Relaxed structures from a DFT study of Ir on B's site in BP (F-43m)

They can include metastable forms and reference structures, such as a clean host or a free molecule. Learned potentials proposed many of the starting structures, and made any amorphous part.

A periodic cell (B63IrP64, charge +1, atomic moments summing to 0.6 μB), relaxed in r2SCAN with forces of up to 0.16 eV/Å left:
128
Lattice="-9.0723 0 9.0723 0 9.0723 9.0723 -9.0723 9.0723 0" pbc="T T T"
B -2.322 2.322 0.005
B -4.544 4.544 0.004
B -6.77 6.768 0.008
B -2.287 0.001 2.289
B -0.005 2.287 2.289
B -6.799 4.53 2.269
B -9.06 6.764 2.301
B -4.53 6.8 2.268
B -6.768 9.061 2.299
P -3.4 3.399 3.4
P -5.668 5.667 3.401
P -7.937 7.934 3.412
P -10.203 10.2 3.409
B -4.535 0.006 4.534
B -2.267 2.267 4.534
B -9.064 4.544 4.526
B -4.534 4.535 4.535
B -0.007 4.537 4.534
B -11.339 6.805 4.536
B -6.8 6.801 4.538
B -9.07 9.07 4.539
B -4.542 9.066 4.526
B -6.805 11.34 4.536
P -5.669 3.4 5.669
P -7.937 5.669 5.669
P -3.4 5.669 5.67
P -10.205 7.936 5.671
P -5.67 7.937 5.67
P -12.471 10.205 5.669
P -7.937 10.204 5.671
P -10.205 12.471 5.67
B -9.061 2.323 6.744
B -2.321 9.065 6.746
B -6.781 0.003 6.782
B -4.534 2.267 6.801
B -11.343 4.545 6.798
B -6.801 4.537 6.802
B -2.268 4.533 6.801
B -13.605 6.805 6.802
B -9.07 6.804 6.803
B -4.535 6.804 6.803
B -0.006 6.78 6.783
B -11.338 9.072 6.802
B -6.803 9.072 6.803
B -9.071 11.339 6.802
B -4.545 11.344 6.798
B -6.805 13.605 6.802
P -7.94 3.408 7.937
P -10.206 5.671 7.935
P -5.669 5.671 7.936
P -12.47 7.936 7.936
P -7.937 7.937 7.936
P -3.407 7.94 7.938
P -14.731 10.201 7.938
P -10.205 10.205 7.937
P -5.672 10.206 7.936
P -12.472 12.471 7.936
P -7.937 12.47 7.936
P -10.203 14.73 7.938
B -6.776 2.288 9.064
B -9.072 4.539 9.068
B -4.535 4.537 9.063
B -11.338 6.803 9.07
B -6.804 6.804 9.069
B -2.287 6.777 9.064
B -13.601 9.07 9.07
B -9.071 9.072 9.07
B -4.538 9.072 9.069
B -11.338 11.34 9.069
B -6.803 11.34 9.07
B -9.07 13.601 9.071
P -10.204 3.408 10.199
P -12.472 5.668 10.203
P -7.938 5.671 10.203
P -14.728 7.934 10.203
P -10.205 7.937 10.203
P -5.671 7.938 10.204
P -12.47 10.204 10.203
P -7.937 10.205 10.204
P -3.407 10.203 10.2
P -14.725 12.49 10.207
P -10.204 12.47 10.204
P -5.669 12.47 10.204
P -12.489 14.726 10.209
P -7.935 14.726 10.205
P -16.882 10.291 10.325
P -10.292 16.879 10.327
B -11.339 4.536 11.339
B -6.804 4.54 11.336
B -9.072 6.804 11.337
B -4.538 6.805 11.337
B -11.338 9.071 11.337
B -6.803 9.073 11.337
B -13.604 11.34 11.335
B -9.07 11.34 11.337
B -4.534 11.338 11.339
B -11.339 13.606 11.335
P -10.206 5.67 12.471
P -12.471 7.936 12.471
P -7.938 7.937 12.469
P -14.724 10.21 12.488
P -10.205 10.206 12.468
P -5.67 10.205 12.471
P -17.005 12.49 12.487
P -12.475 12.475 12.466
P -7.937 12.471 12.472
P -14.741 14.742 12.471
P -10.211 14.723 12.489
P -12.489 17.004 12.487
B -11.339 6.803 13.605
B -6.804 6.805 13.602
B -9.071 9.072 13.601
B -11.342 11.344 13.595
B -6.802 11.339 13.605
B -13.608 13.609 13.604
P -10.204 7.94 14.732
P -12.506 10.213 14.707
P -7.939 10.203 14.732
P -14.745 12.475 14.738
P -10.212 12.507 14.705
P -17.003 14.727 14.725
P -12.476 14.745 14.737
P -14.727 17.004 14.725
P -10.405 10.409 16.801
P -16.894 16.892 16.926
P -12.507 12.507 17.001
P -14.725 14.725 17.003
Ir -9.14 9.137 18.086

A periodic cell (B26IrP27, charge +2), relaxed in HSE06 with forces of up to 0.11 eV/Å left:
54
Lattice="-6.8043 0 6.8043 0 6.8043 6.8043 -6.8043 6.8043 0" pbc="T T T"
Ir -6.813 6.796 0.073
B -2.309 0.024 2.288
B -0.032 2.295 2.289
B -2.279 4.525 2.257
B -4.513 6.765 2.288
P -3.412 3.394 3.387
P -5.687 5.667 3.4
P -7.94 7.927 3.4
B -4.536 0.022 4.513
B -2.276 2.261 4.525
B -4.547 4.528 4.525
B -0.03 4.519 4.513
B -6.814 6.797 4.533
B -2.286 6.767 4.513
B -4.546 9.065 4.537
P -5.688 3.41 5.655
P -7.946 5.664 5.657
P -3.429 5.669 5.655
P -10.198 7.924 5.656
P -5.681 7.929 5.657
P -7.939 10.183 5.655
B -4.517 2.288 6.756
B -6.814 4.535 6.797
B -2.304 4.502 6.755
B -9.077 6.794 6.797
B -4.55 6.799 6.797
B -6.812 9.059 6.797
B -2.299 9.086 6.793
B -4.524 11.31 6.793
P -7.948 3.404 7.913
P -10.206 5.658 7.912
P -5.683 5.668 7.92
P -7.944 7.925 7.92
P -3.422 7.935 7.913
P -5.679 10.189 7.913
P -10.215 10.199 7.952
P -12.323 8.093 8.083
P -8.109 12.305 8.082
B -4.556 4.538 9.066
B -6.813 6.797 9.059
B -9.071 9.055 9.066
B -4.544 9.068 9.061
B -6.79 11.299 9.093
P -7.944 5.662 10.176
P -10.206 7.944 10.205
P -5.683 7.93 10.176
P -12.473 10.21 10.205
P -7.958 10.188 10.205
P -10.225 12.453 10.205
B -6.792 9.075 11.317
B -9.08 11.332 11.342
P -8.06 8.042 12.348
P -12.37 12.355 12.348
P -10.215 10.198 12.461

A periodic cell (B26IrP27), relaxed in HSE06:
54
Lattice="-6.8043 0 6.8043 0 6.8043 6.8043 -6.8043 6.8043 0" pbc="T T T"
B -2.352 2.356 0.041
B -4.454 4.453 0.04
B -2.262 0.003 2.264
B -4.548 2.256 2.313
B -6.804 4.541 2.263
B -2.254 4.55 2.312
B -4.54 6.803 2.263
P -3.401 3.403 3.419
P -5.675 5.676 3.393
P -7.931 7.934 3.393
B -6.834 2.321 4.536
B -9.068 4.542 4.544
B -4.543 4.546 4.547
B -11.301 6.779 4.544
B -6.803 6.805 4.542
B -2.307 6.831 4.541
B -9.063 9.063 4.546
B -4.539 9.069 4.544
B -6.772 11.291 4.539
P -5.682 3.419 5.671
P -7.935 5.675 5.671
P -3.414 5.684 5.673
P -10.192 7.927 5.673
P -5.671 7.935 5.671
P -7.924 10.191 5.671
B -4.531 2.275 6.785
B -6.808 4.547 6.823
B -2.271 4.531 6.785
B -9.064 6.8 6.823
B -4.542 6.81 6.823
B -6.798 9.063 6.823
P -7.945 3.419 7.949
P -10.191 5.662 7.949
P -3.415 7.948 7.949
P -10.206 10.207 7.93
P -5.662 10.191 7.948
P -5.673 5.676 7.952
P -7.933 7.934 7.951
P -12.438 7.976 7.969
P -7.971 12.436 7.969
B -6.803 2.265 9.067
B -6.803 6.805 9.105
B -9.073 9.077 9.076
B -11.337 11.338 9.076
P -10.222 7.941 10.188
P -12.472 10.185 10.185
P -7.939 10.23 10.184
P -10.19 12.474 10.19
P -7.92 5.684 10.251
P -5.687 7.926 10.252
P -8.18 8.198 12.41
P -12.24 12.227 12.421
P -10.207 10.209 12.473
Ir -6.809 6.81 13.335

A periodic cell (B26IrP27, charge -1, net moment 1 μB), relaxed in HSE06:
54
Lattice="-6.8043 0 6.8043 0 6.8043 6.8043 -6.8043 6.8043 0" pbc="T T T"
B -2.326 2.332 0.022
B -4.478 4.476 0.022
B -4.545 2.258 2.292
B -6.808 4.544 2.281
B -2.258 4.548 2.292
B -9.061 6.8 2.279
B -4.546 6.811 2.279
B -6.799 9.067 2.281
P -3.401 3.403 3.413
P -5.673 5.674 3.406
P -7.934 7.936 3.406
B -6.828 2.318 4.521
B -9.071 4.538 4.548
B -11.298 6.781 4.523
B -2.309 6.829 4.523
B -4.535 9.073 4.548
B -6.778 11.293 4.521
B -4.538 4.542 4.557
B -6.804 6.805 4.553
B -9.069 9.069 4.557
P -5.681 3.405 5.674
P -7.939 5.671 5.676
P -3.4 5.683 5.675
P -10.207 7.928 5.675
P -5.668 7.939 5.676
P -7.926 10.206 5.674
B -4.547 2.261 6.808
B -6.807 4.54 6.824
B -9.072 6.801 6.824
B -4.535 6.809 6.824
B -6.8 9.071 6.824
B -9.06 11.35 6.808
P -7.942 3.402 7.946
P -10.211 5.666 7.945
P -3.396 7.944 7.945
P -10.206 10.208 7.932
P -5.665 10.209 7.946
P -5.671 5.674 7.951
P -7.936 7.936 7.951
P -12.467 7.956 7.996
P -7.945 12.459 7.996
B -6.804 6.805 9.102
B -9.074 9.076 9.082
B -11.337 11.338 9.082
P -7.931 5.676 10.238
P -10.223 7.935 10.192
P -5.676 7.934 10.238
P -12.478 10.188 10.191
P -7.933 10.227 10.191
P -10.189 12.48 10.192
P -8.162 8.178 12.361
P -12.251 12.238 12.362
P -10.206 10.208 12.485
Ir -6.805 6.806 13.343

A periodic cell (B26IrP27, charge +1, net moment 1 μB), relaxed in HSE06 with forces of up to 0.22 eV/Å left:
54
Lattice="-6.8043 0 6.8043 0 6.8043 6.8043 -6.8043 6.8043 0" pbc="T T T"
B -2.317 2.32 0.014
B -4.484 4.484 0.015
B -2.285 0.018 2.283
B -4.54 2.265 2.286
B -0.011 2.288 2.284
B -6.792 4.518 2.284
B -2.263 4.541 2.286
B -4.518 6.788 2.284
P -3.401 3.403 3.404
P -5.676 5.675 3.401
P -7.931 7.935 3.401
B -6.806 2.301 4.526
B -9.068 4.54 4.545
B -4.54 4.54 4.539
B -11.313 6.81 4.527
B -6.804 6.805 4.541
B -2.293 6.801 4.528
B -9.068 9.07 4.539
B -4.539 9.07 4.545
B -6.801 11.309 4.524
P -5.68 3.419 5.666
P -7.935 5.675 5.668
P -3.417 5.68 5.667
P -10.19 7.93 5.667
P -5.672 7.936 5.668
P -7.927 10.192 5.667
B -4.52 2.286 6.775
B -6.806 4.545 6.813
B -2.283 4.52 6.775
B -9.065 6.802 6.813
B -4.542 6.809 6.813
B -6.801 9.065 6.813
P -7.941 3.416 7.933
P -10.193 5.665 7.932
P -5.674 5.677 7.938
P -7.933 7.934 7.938
P -3.414 7.945 7.933
P -10.206 10.207 7.944
P -5.666 10.195 7.932
P -12.371 8.044 8.043
P -8.041 12.372 8.042
B -4.54 4.541 9.073
B -6.803 6.805 9.085
B -9.067 9.069 9.073
P -7.929 5.677 10.213
P -10.208 7.948 10.201
P -5.679 7.934 10.214
P -12.467 10.202 10.198
P -7.945 10.212 10.199
P -10.203 12.467 10.2
P -8.117 8.126 12.374
P -12.29 12.285 12.37
P -10.205 10.206 12.47
Ir -6.802 6.805 13.519

A periodic cell (B26IrP27, charge -2), relaxed in HSE06:
54
Lattice="-6.8043 0 6.8043 0 6.8043 6.8043 -6.8043 6.8043 0" pbc="T T T"
B -4.489 4.486 0.002
B -6.803 4.541 2.285
B -9.047 6.787 2.282
B -4.545 6.809 2.282
B -6.789 9.055 2.284
P -3.394 3.396 3.4
P -5.664 5.666 3.406
P -7.928 7.93 3.406
B -9.067 4.528 4.543
B -4.526 9.068 4.542
B -4.527 4.53 4.557
B -6.796 6.798 4.554
B -9.066 9.066 4.558
P -5.671 3.386 5.668
P -7.935 5.661 5.672
P -3.381 5.673 5.67
P -10.211 7.923 5.669
P -5.657 7.935 5.672
P -7.922 10.21 5.668
B -9.102 2.304 6.806
B -6.798 4.526 6.816
B -9.07 6.795 6.817
B -4.522 6.801 6.817
B -11.354 9.048 6.82
B -6.794 9.07 6.816
B -9.042 11.352 6.82
P -7.933 3.38 7.937
P -10.219 5.661 7.935
P -5.662 5.665 7.943
P -7.93 7.931 7.943
P -3.373 7.935 7.935
P -10.198 10.2 7.928
P -5.659 10.216 7.937
P -12.483 7.929 8.007
P -7.913 12.471 8.007
B -9.056 4.543 9.073
B -6.796 6.798 9.093
B -9.066 9.069 9.081
B -4.537 9.054 9.073
B -11.331 11.332 9.081
P -7.933 5.662 10.223
P -10.214 7.923 10.187
P -5.66 7.934 10.223
P -12.475 10.185 10.189
P -7.922 10.216 10.189
P -10.182 12.478 10.187
B -9.107 6.82 11.307
B -6.818 9.112 11.306
B -13.581 11.289 11.307
B -11.29 13.582 11.307
P -8.142 8.157 12.312
P -12.252 12.24 12.31
P -10.198 10.199 12.484
Ir -6.794 6.796 13.337

A periodic cell (B26IrP27, charge +2), relaxed in DD-RSH-CAM with forces of up to 0.26 eV/Å left:
54
Lattice="-6.8043 0 6.8043 0 6.8043 6.8043 -6.8043 6.8043 0" pbc="T T T"
Ir -6.813 6.798 0.073
B -2.309 0.025 2.287
B -0.031 2.292 2.287
B -2.279 4.524 2.258
B -4.514 6.764 2.287
P -3.411 3.395 3.386
P -5.686 5.665 3.401
P -7.941 7.927 3.4
B -4.537 0.023 4.514
B -2.276 2.262 4.525
B -4.546 4.527 4.525
B -0.029 4.52 4.515
B -6.813 6.797 4.533
B -2.286 6.767 4.514
B -4.546 9.066 4.538
P -5.688 3.41 5.654
P -7.946 5.664 5.657
P -3.429 5.668 5.654
P -10.197 7.925 5.654
P -5.681 7.929 5.657
P -7.939 10.184 5.654
B -4.52 2.285 6.754
B -6.814 4.534 6.797
B -2.303 4.503 6.755
B -9.076 6.795 6.797
B -4.55 6.798 6.797
B -6.812 9.059 6.797
B -2.297 9.085 6.793
B -4.525 11.313 6.793
P -7.948 3.404 7.913
P -10.203 5.658 7.913
P -5.683 5.667 7.92
P -7.943 7.926 7.921
P -3.423 7.935 7.912
P -5.679 10.189 7.913
P -10.216 10.198 7.951
P -12.329 8.083 8.075
P -8.103 12.314 8.076
B -4.555 4.538 9.067
B -6.813 6.796 9.061
B -9.071 9.055 9.068
B -4.543 9.069 9.063
B -6.792 11.301 9.091
P -7.945 5.662 10.176
P -10.207 7.942 10.204
P -5.682 7.932 10.175
P -12.475 10.209 10.204
P -7.956 10.188 10.205
P -10.225 12.456 10.205
B -6.793 9.072 11.32
B -9.081 11.332 11.343
P -8.054 8.033 12.354
P -12.377 12.364 12.353
P -10.216 10.199 12.463

A periodic cell (B26IrP27), relaxed in DD-RSH-CAM:
54
Lattice="-6.8043 0 6.8043 0 6.8043 6.8043 -6.8043 6.8043 0" pbc="T T T"
B -2.351 2.356 0.041
B -4.454 4.454 0.039
B -2.261 0.003 2.263
B -4.548 2.256 2.313
B -6.804 4.542 2.262
B -2.254 4.55 2.313
B -4.541 6.803 2.262
P -3.401 3.403 3.418
P -5.675 5.676 3.393
P -7.931 7.934 3.393
B -6.834 2.321 4.537
B -9.068 4.542 4.545
B -4.544 4.546 4.547
B -11.302 6.779 4.545
B -6.803 6.805 4.542
B -2.307 6.831 4.542
B -9.063 9.064 4.546
B -4.539 9.069 4.545
B -6.772 11.291 4.54
P -5.682 3.419 5.671
P -7.934 5.675 5.671
P -3.414 5.683 5.672
P -10.192 7.927 5.672
P -5.672 7.935 5.671
P -7.924 10.191 5.671
B -4.532 2.274 6.784
B -6.808 4.547 6.823
B -2.27 4.531 6.784
B -9.064 6.8 6.823
B -4.542 6.81 6.824
B -6.799 9.063 6.823
P -7.945 3.419 7.948
P -10.191 5.662 7.948
P -3.415 7.949 7.948
P -10.206 10.207 7.931
P -5.662 10.191 7.948
P -5.673 5.676 7.952
P -7.933 7.934 7.952
P -12.439 7.975 7.967
P -7.971 12.438 7.967
B -6.803 2.264 9.067
B -6.803 6.805 9.106
B -9.073 9.076 9.077
B -11.337 11.338 9.077
P -10.222 7.941 10.189
P -12.472 10.185 10.185
P -7.939 10.23 10.184
P -10.19 12.473 10.19
P -7.92 5.684 10.252
P -5.687 7.926 10.252
P -8.18 8.197 12.411
P -12.241 12.227 12.422
P -10.207 10.209 12.473
Ir -6.809 6.81 13.336

A periodic cell (B26IrP27, charge -1, net moment 1 μB), relaxed in DD-RSH-CAM:
54
Lattice="-6.8043 0 6.8043 0 6.8043 6.8043 -6.8043 6.8043 0" pbc="T T T"
B -2.326 2.331 0.023
B -4.478 4.476 0.023
B -4.545 2.257 2.292
B -6.809 4.545 2.279
B -2.258 4.549 2.292
B -9.06 6.8 2.278
B -4.548 6.811 2.278
B -6.798 9.066 2.279
P -3.401 3.403 3.413
P -5.674 5.675 3.405
P -7.933 7.936 3.405
B -6.828 2.317 4.522
B -9.071 4.538 4.549
B -11.299 6.782 4.525
B -2.309 6.828 4.524
B -4.535 9.073 4.549
B -6.779 11.294 4.523
B -4.539 4.541 4.557
B -6.804 6.805 4.554
B -9.069 9.069 4.556
P -5.68 3.405 5.673
P -7.939 5.671 5.676
P -3.401 5.682 5.675
P -10.206 7.928 5.675
P -5.668 7.939 5.676
P -7.927 10.205 5.673
B -4.547 2.261 6.807
B -6.807 4.54 6.824
B -9.072 6.802 6.825
B -4.535 6.809 6.824
B -6.8 9.071 6.824
B -9.06 11.35 6.807
P -7.942 3.402 7.946
P -10.211 5.666 7.945
P -3.396 7.945 7.945
P -10.206 10.208 7.933
P -5.665 10.209 7.946
P -5.671 5.674 7.951
P -7.936 7.936 7.951
P -12.468 7.954 7.993
P -7.944 12.461 7.993
B -6.804 6.805 9.103
B -9.073 9.076 9.083
B -11.338 11.339 9.083
P -7.932 5.676 10.238
P -10.222 7.935 10.192
P -5.676 7.935 10.239
P -12.478 10.188 10.192
P -7.933 10.227 10.192
P -10.189 12.48 10.193
P -8.164 8.18 12.361
P -12.249 12.237 12.362
P -10.206 10.208 12.485
Ir -6.805 6.806 13.34

A periodic cell (B26IrP27, charge +1, net moment 1 μB), relaxed in DD-RSH-CAM with forces of up to 0.11 eV/Å left:
54
Lattice="-6.8043 0 6.8043 0 6.8043 6.8043 -6.8043 6.8043 0" pbc="T T T"
B -2.314 2.318 0.012
B -4.487 4.487 0.012
B -2.283 0.016 2.281
B -4.541 2.265 2.285
B -0.009 2.287 2.281
B -6.795 4.521 2.281
B -2.263 4.542 2.285
B -4.52 6.791 2.281
P -3.402 3.403 3.404
P -5.676 5.676 3.4
P -7.931 7.935 3.4
B -6.808 2.3 4.527
B -9.07 4.538 4.544
B -4.54 4.542 4.538
B -11.313 6.807 4.527
B -6.804 6.805 4.54
B -2.293 6.804 4.529
B -9.067 9.069 4.538
B -4.537 9.072 4.544
B -6.799 11.309 4.525
P -5.679 3.418 5.666
P -7.936 5.674 5.667
P -3.416 5.68 5.667
P -10.192 7.931 5.667
P -5.671 7.937 5.667
P -7.928 10.193 5.666
B -4.52 2.286 6.777
B -6.806 4.545 6.812
B -2.283 4.521 6.777
B -9.066 6.802 6.812
B -4.541 6.809 6.812
B -6.801 9.066 6.812
P -7.941 3.415 7.933
P -10.195 5.666 7.933
P -5.673 5.676 7.939
P -7.935 7.935 7.939
P -3.413 7.945 7.933
P -10.206 10.207 7.942
P -5.667 10.196 7.933
P -12.376 8.04 8.036
P -8.038 12.377 8.036
B -4.539 4.539 9.074
B -6.804 6.805 9.085
B -9.068 9.071 9.075
P -7.928 5.677 10.216
P -10.209 7.945 10.201
P -5.679 7.934 10.216
P -12.469 10.201 10.198
P -7.942 10.213 10.198
P -10.202 12.47 10.2
P -8.11 8.119 12.383
P -12.293 12.288 12.374
P -10.205 10.206 12.476
Ir -6.797 6.799 13.526

A periodic cell (B26IrP27, charge -2), relaxed in DD-RSH-CAM:
54
Lattice="-6.8043 0 6.8043 0 6.8043 6.8043 -6.8043 6.8043 0" pbc="T T T"
B -4.488 4.486 0.006
B -6.804 4.542 2.283
B -9.046 6.788 2.28
B -4.546 6.809 2.28
B -6.789 9.054 2.283
P -3.394 3.396 3.399
P -5.665 5.666 3.404
P -7.928 7.93 3.404
B -9.067 4.528 4.544
B -4.526 9.068 4.544
B -4.527 4.53 4.556
B -6.796 6.798 4.554
B -9.065 9.066 4.556
P -5.67 3.387 5.667
P -7.935 5.661 5.672
P -3.383 5.673 5.669
P -10.21 7.924 5.669
P -5.657 7.935 5.672
P -7.923 10.209 5.667
B -9.103 2.305 6.809
B -6.798 4.527 6.817
B -9.07 6.795 6.818
B -4.523 6.801 6.818
B -11.353 9.049 6.818
B -6.794 9.07 6.817
B -9.043 11.351 6.818
P -7.933 3.381 7.937
P -10.218 5.661 7.935
P -5.662 5.665 7.943
P -7.93 7.931 7.943
P -3.374 7.935 7.935
P -10.198 10.2 7.93
P -5.659 10.215 7.938
P -12.484 7.927 8.001
P -7.912 12.472 8.001
B -9.055 4.544 9.074
B -6.796 6.798 9.094
B -9.065 9.068 9.083
B -4.538 9.053 9.074
B -11.331 11.332 9.083
P -7.934 5.661 10.223
P -10.213 7.924 10.188
P -5.659 7.935 10.223
P -12.475 10.186 10.191
P -7.923 10.215 10.191
P -10.184 12.477 10.188
B -9.106 6.818 11.309
B -6.817 9.11 11.309
B -13.581 11.29 11.309
B -11.292 13.583 11.31
P -8.147 8.162 12.312
P -12.246 12.235 12.31
P -10.198 10.199 12.484
Ir -6.794 6.796 13.33

A periodic cell (B26IrP27, charge +1, atomic moments summing to 0.6 μB), relaxed in r2SCAN with forces of up to 0.16 eV/Å left:
54
Lattice="-6.8043 0 6.8043 0 6.8043 6.8043 -6.8043 6.8043 0" pbc="T T T"
B -2.32 2.322 0.008
B -4.494 4.494 0.007
B -2.293 0.02 2.279
B -4.545 2.272 2.279
B -6.801 4.522 2.279
B -2.269 4.545 2.278
B -4.522 6.796 2.278
P -3.407 3.408 3.4
P -5.683 5.682 3.394
P -7.936 7.938 3.395
B -4.517 0.011 4.523
B -6.812 2.303 4.521
B -2.267 2.269 4.533
B -9.076 4.543 4.54
B -4.547 4.547 4.532
B -6.809 6.81 4.538
B -2.297 6.806 4.523
B -4.542 9.078 4.54
B -6.807 11.318 4.521
P -5.685 3.423 5.662
P -7.942 5.678 5.663
P -3.422 5.684 5.662
P -10.197 7.936 5.663
P -5.676 7.943 5.664
P -7.933 10.198 5.662
B -4.525 2.291 6.773
B -6.812 4.55 6.808
B -2.289 4.525 6.773
B -9.072 6.807 6.808
B -4.547 6.813 6.808
B -6.807 9.071 6.808
P -7.946 3.419 7.928
P -10.201 5.67 7.928
P -5.678 5.681 7.935
P -7.939 7.939 7.936
P -3.418 7.95 7.929
P -10.211 10.212 7.938
P -5.672 10.202 7.928
P -12.378 8.048 8.037
P -8.046 12.378 8.037
B -6.818 2.294 9.084
B -4.545 4.545 9.07
B -6.809 6.81 9.081
B -9.074 9.076 9.07
P -7.937 5.68 10.208
P -5.682 7.941 10.208
P -10.213 7.951 10.2
P -12.474 10.209 10.198
P -7.948 10.216 10.197
P -10.21 12.474 10.2
P -8.119 8.127 12.371
P -12.303 12.298 12.37
P -10.211 10.212 12.469
Ir -6.808 6.807 13.52
